* Ti4PdCu [Cmmm, no. 65]: optB88-vdW computed electronic band gap 0.00 eV
* AuIn2 [Pnma, no. 62], -1.6% biaxial strain in the (100) plane: AM05 (remark: doubtful) electronic density of states near the Fermi level (within about 0.4 eV) 0.369 states/eV per atom
* Bi2GeO5 [Cmc21], -1% biaxial strain in the (100) plane: r2SCAN average volume per atom 14.5 Å^3/atom [experiment: unstrained Bi2GeO5 (Cmc21): volume = 14.46 Å³/atom (diffraction)]
* In4Al2Sb3As3 [P-4m2, no. 115], +1.2% biaxial strain in the (001) plane: r2SCAN computed smallest valence-to-conduction band gap at the same k-point 0.212 eV
* lithium hexafluorostannate (Li2SnF6) [P321, no. 150]: r2SCAN cell length a 8.711 angstrom, unit cell dimension c 4.635 angstrom, theoretical density 4.032 g/cc, ⟨d_NN⟩ 1.961 angstrom, minimum first-shell distance around Sn 1.971 angstrom, first-shell Sn bond distance (max.) 1.975 angstrom
* BaGe7P12 [R-3, no. 148], +1% biaxial strain in the (0001) plane: r2SCAN out-of-plane strain normal to (0001) -0.475 %
* TaPt3 [Pm-3m, no. 221], -2% biaxial strain in the (110) plane: PBEsol electronic density of states near the Fermi level (within about 0.2 eV) 1.093 states/eV per atom, Fermi-surface average of v_F 2.652 10⁵ m/s, strain energy 11.50 meV per atom, mean in-plane stress σ_∥ (positive = tensile) -5.295 GPa
* Y6ScAlN8 [P2/m, no. 10]: PET-OMAD-S (machine-learned potential) formation energy per atom -1.74 eV atom⁻¹
* TiIrO3 [R3c, no. 161]: r2SCAN net magnetization 0.20 μ_B/atom
* Co4NiPt4Cu [Cm, no. 8]: PBEsol minimum first-shell distance around Ni 2.527 angstrom, first-shell Ni bond distance (max.) 2.776 angstrom
* InBP2 [P3m1, no. 156], -1.5% biaxial strain in the (0001) plane: r2SCAN average volume per atom 17.7 Å^3/atom
* Hf2RhHg3 [P4mm]: MS2 electronic density of states near the Fermi level (within about 0.2 eV) 0.568 states/eV per atom
* MoReSe4, sheet: r2SCAN cell length a 3.262 angstrom, lattice constant b 5.798 angstrom, ⟨d_NN⟩ 2.510 angstrom, vertical distance between the top and bottom atoms 3.506 angstrom, minimum first-shell distance around Se 2.490 angstrom, first-shell Se bond distance (max.) 2.598 angstrom
* Ba4Zn2PNAs2 [Pm, no. 6], -1% biaxial strain in the (001) plane: r2SCAN electron effective mass m* 0.34 mₑ
* Ba3CaO4 [Cmmm, no. 65]: r2SCAN electron effective mass m* 0.53 mₑ
* Cs2SCl4Br2 [I4/mmm, no. 139]: PBEsol lowest q = 0 optical phonon frequency ν_opt (minus sign if imaginary) 43.67 cm^-1, one-third of the trace of the high-frequency dielectric tensor 3.945, direction-averaged n(0) 1.986, linear birefringence (e-ray index minus o-ray index) 0.123
* Sc2InSe4Cl [C2/m, no. 12]: PET-OMat-S (machine-learned potential) Voigt–Reuss–Hill shear modulus 19.57 GPa, E_Hill 52.97 GPa, Poisson's ratio ν_H in the Hill approximation 0.353, longitudinal sound speed in the polycrystalline material 4.101 km/s, polycrystalline shear wave velocity 1.953 km/s, Θ_D (elastic) 231.7 K
* Sc6ZrTa [Pmm2, no. 25]: PBEsol formation energy per atom 0.06 eV atom⁻¹
* Ca2ScSbO6 [Fm-3m, no. 225]: SevenNet-0 (machine-learned potential) lowest q = 0 optical phonon frequency ν_opt (minus sign if imaginary) -219.5 cm^-1
* Ga4NAs3 [P3m1, no. 156]: PET-OMAD-S (machine-learned potential) average volume per atom 19.7 Å^3/atom
* Nb3Co2NiSi3 [P3m1, no. 156]: r2SCAN cell length a 3.854 angstrom, unit cell dimension c 10.55 angstrom, theoretical density 6.603 g/cc, ⟨d_NN⟩ 2.399 angstrom, minimum first-shell distance around Co 2.364 angstrom, first-shell Co bond distance (max.) 2.914 angstrom
* Hf2CoIn [P4/mmm, no. 123], spins ferromagnetic: HSE06 (remark: doubtful: it includes the strain energy of another functional's geometry) formation energy per atom -0.28 eV atom⁻¹
* IrNi4CuAl4 [Cm], +3% biaxial strain in the (100) plane: PET-OMat-S (machine-learned potential) strain energy 14.40 meV per atom, mean in-plane stress σ_∥ (positive = tensile) 5.953 GPa
* Nb4CrFeB4 [P4/m, no. 83]: PBEsol average volume per atom 11.1 Å^3/atom
* GaAl5As6 [Pmm2, no. 25], at 2 GPa: PET-OMat-S (machine-learned potential) average volume per atom 22.9 Å^3/atom
* C22H24S2 [P-1], at 3 GPa: HSE06+D3 electron effective mass m* 3.89 mₑ
* Lu2IrCo [P4/mmm, no. 123], at 10 GPa: vdW-DF-cx (remark: doubtful: the k-mesh, or the interpolation on it, may be too coarse) electronic density of states near the Fermi level (within about 0.2 eV) 0.429 states/eV per atom
* TaNb3S8 [Imm2, no. 44]: r2SCAN+D3(BJ) electronic density of states near the Fermi level (within about 0.4 eV) 0.645 states/eV per atom
* Ni2Co7 [Immm, no. 71], +1% biaxial strain in the (100) plane: r2SCAN computed electronic band gap 0.00 eV
* Rb3KZn2Pb2 [Pm]: HSEsol computed smallest valence-to-conduction band gap at the same k-point 0.769 eV
* Mo2V2FeCoGa2 [P-4m2]: r2SCAN electronic density of states near the Fermi level (within about 0.2 eV) 0.846 states/eV per atom, spin polarisation near the Fermi level -12.03 %, largest local magnetic moment (spin contribution) 2.434 μB
* indium(III) antimonide (InSb): HSE06 formation energy per atom -0.23 eV atom⁻¹ [experiment: formation enthalpy = -30.5 kJ/mol]